Calculated properties

Task: estimate the MS2 result for InMn₆Sb (P6̄m2, hexagonal) (spin-restricted).
Answer: electronic DOS in a window of about ±0.2 eV centered on the Fermi energy 2.008 states/eV per atom

Task: estimate the PBE result for orthorhombic VCrO₄ (-1% [001] uniaxial strain).
Answer: a 5.598 Å, lattice parameter b 8.369 Å, lattice constant c 6.042 Å, mass density 3.917 g/cc, average nearest-neighbour interatomic distance 1.764 Å and minimum first-shell distance around O 1.669 Å
In the lab, VCrO4 (Cmcm) shows a = 5.568, b = 8.208, c = 5.977 Å (diffraction, on the paper's own axes).

Q: What does PBE0 give for ordered In₀.₅Ga₀.₅As (P3m1, trigonal) (-0.8% (0001) biaxial strain)?
A: The calculated band gap E_g is 1.03 eV.
As measured, unstrained In0.5Ga0.5As (alloy, F-43m) has a band gap of 0.75 eV.

Q: What does SevenNet-l3i5 (machine-learned potential) give for Mn4Fe4CO (Pmmm) (remark: doubtful: it relaxed to a cell whose proportions differ from the given one's by over 8%; without LO-TO splitting)?
A: The highest Γ-point phonon frequency is 2187 cm-1.

Task: estimate the PBEsol result for Ge₃N₄ (I4̄3d, cubic) (at the lattice parameters of Zr₃N₄).
Answer: frequency of the lowest Γ-point optical mode (negative values denote imaginary frequencies) 142.7 cm-1

Q: What does PET-MAD-S 1.6 (machine-learned potential) give for ordered In₀.₇₅Ga₀.₂₅P (P4̄3m, cubic) (-2% [111] uniaxial strain)?
A: The V/N is 24.0 Å3/atom.

Q: What does PBEsol give for ordered Ta₀.₅Nb₀.₅N (P6̄m2, hexagonal) (remark: doubtful: it includes the strain energy of another functional's geometry)?
A: The formation enthalpy is -1.31 eV per atom.

Q: What does r2SCAN give for YHF (F4̄3m, cubic) (external pressure of 12 GPa) (remark: without LO-TO splitting)?
A: The highest Γ-point phonon frequency is 1089 cm-1.

Task: estimate the PBEsol result for BiCl₃ (Pm3̄m, cubic).
Answer: a 5.371 Å, mass density 3.379 g/cc, average nearest-neighbour interatomic distance 2.686 Å, minimum first-shell distance around Cl 2.686 Å and d_max from Cl to its first coordination shell 2.686 Å
In experiments on BiCl3 (phase not stated), the density is 4.7 g/cm³ (298 K).

Q: What does optB86b-vdW give for CoTi (Pm3̄m, cubic)?
A: The V/N is 12.9 Å3/atom.

Task: estimate the PBEsol result for Cd₇S₄Se₃ (R3m, rhombohedral).
Answer: reciprocal of the direction-averaged inverse hole effective mass 0.257 m_e

Task: estimate the AM05+SOC result for B2 TlMg (Pm3̄m, cubic) (+1.5% (001) biaxial strain).
Answer: electronic DOS in a window of about ±0.2 eV centered on the Fermi energy 0.381 states/eV per atom and ⟨v_F⟩ 12.02 10⁵ m/s

Task: estimate the PBE+D3(BJ) result for WNbS₂Se₂ (P3m1, trigonal).
Answer: formation enthalpy -0.88 eV per atom

Task: estimate the LDA result for rocksalt NbC.
Answer: formation enthalpy -0.64 eV per atom
As measured, it has a formation enthalpy of -33.2 kcal/mol (298 K).

Q: What does MACE-MPA-0 (machine-learned potential) give for Hf₄C₃N (Pm3̄m, cubic)?
A: The formation enthalpy is -1.29 eV per atom.

Task: estimate the SCAN result for ordered W₀.₅Mo₀.₅O₃ (Cmcm, orthorhombic) (Cmcm configuration, 100% heteroatomic pairs) (remark: doubtful: it includes the strain energy of another functional's geometry).
Answer: formation enthalpy -2.17 eV per atom

Task: estimate the PBE result for ordered HfVGe₀.₅Si₀.₅ (P4mm, tetragonal).
Answer: V/N 16.3 Å3/atom

Task: estimate the r2SCAN result for WMoN2 (Pmm2) (-2% uniaxial strain along [100]).
Answer: ⟨v_F⟩ 5.538 10⁵ m/s, total energy per atom referenced to zero strain 8.411 meV per atom and tension-positive uniaxial stress -12.80 GPa

Q: What does r2SCAN+rVV10 give for Al₂CuCo (P4/mmm, tetragonal)?
A: The formation enthalpy is -0.38 eV per atom.

Task: estimate the SevenNet-l3i5 (machine-learned potential) result for Nb₅C₂N₃ (R3̄m, rhombohedral) (+2.4% (0001) biaxial strain).
Answer: total energy per atom referenced to zero strain 13.92 meV per atom and average in-plane normal stress (+ tensile, − compressive) 8.174 GPa

Task: estimate the r2SCAN result for WNbCN (Pmma, orthorhombic) (-3% (001) biaxial strain) (remark: doubtful).
Answer: total energy per atom referenced to zero strain 46.43 meV per atom

Task: estimate the PBE result for Ti₃TaSi₃Ge (Pm, monoclinic) (remark: doubtful: it includes the strain energy of another functional's geometry).
Answer: formation enthalpy -0.41 eV per atom

Task: estimate the PBE+U result for NiNa₂F₅ (C2/m, monoclinic).
Answer: maximum site-projected spin moment 2.300 μB

Task: estimate the PBE result for Cr₃Zr₆Hf₄Ge (P6₃/mmc, hexagonal).
Answer: total magnetic moment per atom 0.00 μB per atom